First-principles data

We ran r²SCAN on Ti₅Al₂C₃ MAX phase and found that its ρph(300 K) along the best-conducting direction (r2SCAN) is 11.12 μΩ·cm.

When Cu2BeGeSe4 in I-4 (temperature: 600, bands: hse06, carriers: electrons, doping: 19) is calculated with strained cells' stresses (r²SCAN), the longitudinal elastic stiffness given to AMSET is 121 GPa.

We ran r²SCAN on Sc₈Se₃S₄ in C2/m, monoclinic and found that its shear modulus G is 47 GPa and its Young modulus is 119 GPa.

We ran r²SCAN on the (110) surface plane of Be₄TeO₇ in F-43m, cubic and found that its E_vac − E_VBM is 7.94 eV.

We ran r²SCAN+rVV10 on the (110) surface plane of K₃AuSn₄ in Pmmn, orthorhombic and found that its surface energy is 0.29 J m⁻².

When ramsdellite titanium dioxide in Pnma, orthorhombic is calculated with r²SCAN+rVV10, the calculated density is 3.98 g/cc, the energy relative to competing phases is 63 meV atom⁻¹ and the cohesive energy per atom is 6.86 eV/atom. In experiments on it, the density is 3.87 g/cm³ (TiO2-R (ramsdellite)). In experiments on TiO2 (phase not stated), the cohesive energy is 6.609 eV per atom (enthalpy of atomisation at 298.15 K).

We ran r²SCAN on tristrontium silicate in P6₃mc, hexagonal and found that its computed E_gap is 3.17 eV.

When RhPd₃Sb₈ in P2/m, monoclinic is calculated with r²SCAN, the electrical resistivity at 300 K is 22.2 μΩ·cm.

We ran r²SCAN on Zr₂Co₁₂P₇ in P-6, hexagonal and found that its average volume per atom is 11.4 A^3/atom.

When Ta₅Al₃C in P6₃/mcm, hexagonal is calculated with r²SCAN, the current spin polarization (I_maj − I_min)/(I_maj + I_min) is 0.00 %, the ωp,min over all directions is 2.39 eV, the plasma frequency maximized over polarization directions is 3.68 eV, the resistivity–MFP product is 26.2 10⁻¹⁶ Ω m², the minimum ρλ over the transport axes is 16.9 10⁻¹⁶ Ω m² and the (ρλ)_max (worst axis) is 36.0 10⁻¹⁶ Ω m².

We ran DD-r²SCANH with spin-orbit coupling on Bi₂GeO₅ in Cmc2₁, orthorhombic and found that its DD-r2SCANH minimum direct gap minus fundamental gap is 0.19 eV.

We ran r²SCAN on Sc₆As₅Se in C2/m, monoclinic and found that its ρph(300 K) along the best-conducting direction (r2SCAN) is 15.94 μΩ·cm and its density × phonon-limited electrical resistivity at room temperature is 79.0 μΩ cm g/cm³.

When alpha-tantalum hemicarbide in P-3m1, trigonal is calculated with PBEsol, the minimum eigenvalue of the electron-phonon resistivity tensor ρe-ph at room temperature is 12.85 μΩ·cm, the ratio of the largest to the smallest principal resistivity is 1.23, the ρph(77 K) from Ziman's resistivity formula is 1.99 μΩ·cm, the phonon-limited temperature coefficient of resistivity α (300 K) is 0.404 % per K, the Drude relaxation time at room temperature is 26.2 fs and the Drude plasma frequency ωp from PBEsol is 3.56 eV.

We ran r²SCAN on sulvanite-type copper tantalum telluride and found that its smallest zone-centre mode Grüneisen parameter γi (ω > 50 cm⁻¹) is -0.19, its Gruneisen parameter of the highest-frequency Gamma-point phonon is 0.32, its pressure derivative of the highest zone-centre vibrational frequency is 2.09 cm⁻¹ per GPa, its highest Γ-point phonon frequency without LO–TO splitting is 225 cm-1, its frequency–pressure slope of the highest-lying Raman line is 2.09 cm⁻¹ per GPa and its bulk modulus from hydrostatic compression is 34 GPa.

We ran HSE06 on strontium pyroantimonate in Imma, orthorhombic and found that its average volume per atom is 13.6 A^3/atom.

We ran Boltzmann equation in the hybrid HSE06, with Ba's mass set to 24 on BaY₂NiO₅ in Immm, orthorhombic (temperature: 300, mass of: Ba, mass: 24.0) (remark: without scattering by spins) and found that its κL along b at room temperature (BTE, HSE06, one element's mass modified) is 3.17 W/m·K and its κph parallel to c at room temperature from the Peierls–Boltzmann equation at the HSE06 level, with one element assigned a different mass is 3.02 W/m·K.

We ran HSE06 on Zn4Se3S in P-43m and found that its computed direct gap Eg^dir is 2.64 eV.

When HgBe₂Te₃ in Cc, monoclinic (temperature: 300) is calculated with Boltzmann equation in PBEsol, the average phonon thermal conductivity at room temperature from Boltzmann transport with the PBEsol functional is 3.80 W/m·K, the lattice thermal conductivity along the least conductive direction at room temperature (BTE, PBEsol) is 3.53 W/m·K, the lattice thermal conductivity anisotropy κ_max/κ_min at room temperature (PBEsol, BTE) is 1.15, the phonon ⟨Γ/ω⟩ at room temperature (PBEsol, BTE) is 1.10 % and the κC/(κP + κC) at room temperature (PBEsol phonon BTE) is 2.31 %.

We ran HSE06 on K2GeSe3 in P-1 and found that its computed E_gap is 2.67 eV.

When Ca₄Mg₃H₁₄ in P-62m, hexagonal (start: r²SCAN) is calculated with G0W0@r²SCAN, the minimum direct band gap Eg (G0W0 on r2SCAN) is 5.59 eV and the energy difference between the lowest direct and fundamental quasiparticle gaps (G₀W₀, r²SCAN starting point) is 0.03 eV.

When SrZrO3 in Pnma is calculated with PBE0, the computed direct gap Eg^dir is 6.12 eV, the computed band gap including spin-orbit coupling is 6.09 eV, the calculated density is 5.46 g/cc and the energy relative to competing phases is -36 meV atom⁻¹. In the lab, SrZrO3 (Pnma) shows a density of 5.48 g/cm³.

When the (10-17) surface plane of FeCo₅Al₄ in R-3m, rhombohedral is calculated with r²SCAN, the surface energy is 2.52 J m⁻².

When SbSiTe₃ in R-3, rhombohedral is calculated with HSE06+D3, the net magnetization is 0.00 μB/atom.

We ran r²SCAN with the coupling to phonons on Sc₄Zn₃Ga in R-3m, rhombohedral and found that its γ (r2SCAN) is 17.46 mJ/(mol K²).

We ran r²SCAN on the (201) surface of Ta2NbB2 in P4/mbm and found that its surface energy is 3.10 J m⁻².

We ran r²SCAN+rVV10 on LiPd₂Ag₃ in P4/mmm, tetragonal and found that its shear modulus G is 27 GPa and its Young modulus is 75 GPa.

When B20 rhodium germanide in P2₁3, cubic is calculated with r²SCAN, the average volume per atom is 14.8 A^3/atom. When RhGe (Pnma) is measured, the volume is 15.01 Å³/atom (diffraction).

When Sb2TeBr in R-3m is calculated with HSE06, the computed direct gap Eg^dir is 0.28 eV.

When palladium sulfate in P4₂/m, tetragonal is calculated with HSE06, the computed direct gap Eg^dir is 3.79 eV.

We ran the bands' velocities (r²SCAN, with PBEsol's spin-orbit correction) on Hf₆O in R-3, rhombohedral and found that its unscreened plasma frequency (r2SCAN, spin-orbit corrected where applicable) is 2.02 eV.

When Pd₃Se₂ in R32, rhombohedral is calculated with r²SCAN, the shear modulus G is 33 GPa and the Young modulus is 89 GPa.

We ran r²SCAN with the gap of HSE06, with independent particles on Al₄SiC₄ in Pnma, orthorhombic and found that its largest principal refractive index in the long-wavelength limit is 2.71 and its Wemple–DiDomenico oscillator energy is 6.5 eV.